## Si3O4 (P21/c, monoclinic)
rVV10 results
incompressibility: 78 GPa

## In2Ga2AlSb5 (C2221, orthorhombic)
PET-OMat-S+D3(BJ) (machine-learned potential) results
longitudinal sound speed in the polycrystalline material: 3.808 km s⁻¹
transverse acoustic velocity vT in polycrystalline form: 2.085 km s⁻¹
Debye temperature from elastic constants: 219.8 K

## MgInAlTe4 (I-4, tetragonal)
HSE06 results
formation energy from the elements: -0.67 eV per atom

## ScPd2 (Fd-3m)
r2SCAN results
remark: doubtful: two programs disagree under PBEsol
mean density of states in a window of roughly ±0.2 eV centred on EF: 0.676 states/eV per atom

## Ti3VN4 (Cmmm, orthorhombic), -2.25% biaxial strain in the (001) plane, other dimensions held
r2SCAN results
mean density of states in a window of roughly ±0.2 eV centred on EF: 0.442 states/eV per atom
total energy per atom referenced to zero strain: 23.43 meV atom⁻¹
mean in-plane stress σ∥ (positive = tensile): -18.50 GPa

## Pd4PtNi5 (C2/m, monoclinic), on the lattice of Fe4PtNi5
PBEsol results
total magnetic moment per atom: 0.47 Bohr magnetons per atom

## BaRh2Ge2 (I4/mmm, tetragonal)
rev-vdW-DF2 results
remark: doubtful: it includes the strain energy of another functional's geometry
formation energy from the elements: -0.71 eV per atom

## rock-salt indium phosphide, at 1 GPa
GFN1-xTB (tight binding) results
G_VRH: 51.78 GPa
Hill-averaged Young's modulus: 133.4 GPa
C11: 277.9 GPa
C12: 18.59 GPa
C44: 24.89 GPa
polycrystalline Poisson's ratio ν (Hill average): 0.288
experimental value: InP (F-43m) at ambient pressure: Young's modulus 89 GPa, Poisson's ratio 0.292 (isotropic average of measured elastic constants); InP (zincblende, F-43m) at ambient pressure: shear modulus 36.5 GPa (isotropic polycrystal average)